Simulation summary

At the MACE-MPA-0 (machine-learned potential) level, cubic VTiSi in F-43m shows a volume of 17.5 Å^3/atom. At the SevenNet-l3i5 (machine-learned potential) level, orthorhombic IrCu in Cmmm shows a volume of 13.9 Å^3/atom. At the SevenNet-0 (machine-learned potential) level, orthorhombic InGaS2 in I222 shows a volume of 23.9 Å^3/atom. According to GFN1-xTB (tight binding), monoclinic Ti3SiSe8 in C2/m (biaxially strained by -1.6% in the (100) plane) has a volume of 18.6 Å^3/atom. According to LDA, orthorhombic VNbTa2Si2 in Amm2 (under an applied pressure of 6 GPa) has a volume of 14.6 Å^3/atom. At the PBEsol level, tetragonal HfVN2 in P4/mmm (AFM stacking of FM (001) layers) shows a volume of 10.2 Å^3/atom. According to r2SCAN, Zr5CuSn3 in P63/mcm has a volume of 21.1 Å^3/atom. At the PBEsol level, orthorhombic Na3ScAs2 in Cmmm (under an applied pressure of 8 GPa) shows a volume of 23.9 Å^3/atom. At the GFN1-xTB (tight binding) level, monoclinic GeSi2N4 in Pm (biaxially strained by +2.4% in the (100) plane) shows a volume of 12.1 Å^3/atom. At the PBEsol level, tetragonal Ba3ZrTi2O9 in P4mm (under an applied pressure of 10 GPa) shows a volume of 12.6 Å^3/atom. At the rev-vdW-DF2 level, PbGe2SnTe5 in P3m1 (at 2 GPa) shows a volume of 28.7 Å^3/atom. According to rev-vdW-DF2, alpha-tin monosulfide in Pnma has a volume of 24.6 Å^3/atom. When it is measured, the volume is 24.31 Å³/atom (diffraction). At the r2SCAN+D3(BJ) level, monoclinic Mo2SSe2Te in Pm (uniaxial strain ε = -3% along [010]) shows a volume of 20.6 Å^3/atom. According to r2SCAN, trigonal Ga5InN6 in P3m1 (biaxially strained by -1% in the (0001) plane) has a volume of 11.9 Å^3/atom. According to PET-OMat-S (machine-learned potential), rhombohedral manganese sulfide in R-3m has a volume of 15.4 Å^3/atom. As measured, MnS (F-43m) has a volume of 21.95 Å³/atom (diffraction). At the MACE-MPA-0 (machine-learned potential) level, rocksalt barium sulfide in Fm-3m (under an applied pressure of 2 GPa) shows a volume of 32.4 Å^3/atom. In the lab, BaS (Fm-3m) at ambient pressure shows a volume of 32.58 Å³/atom (diffraction).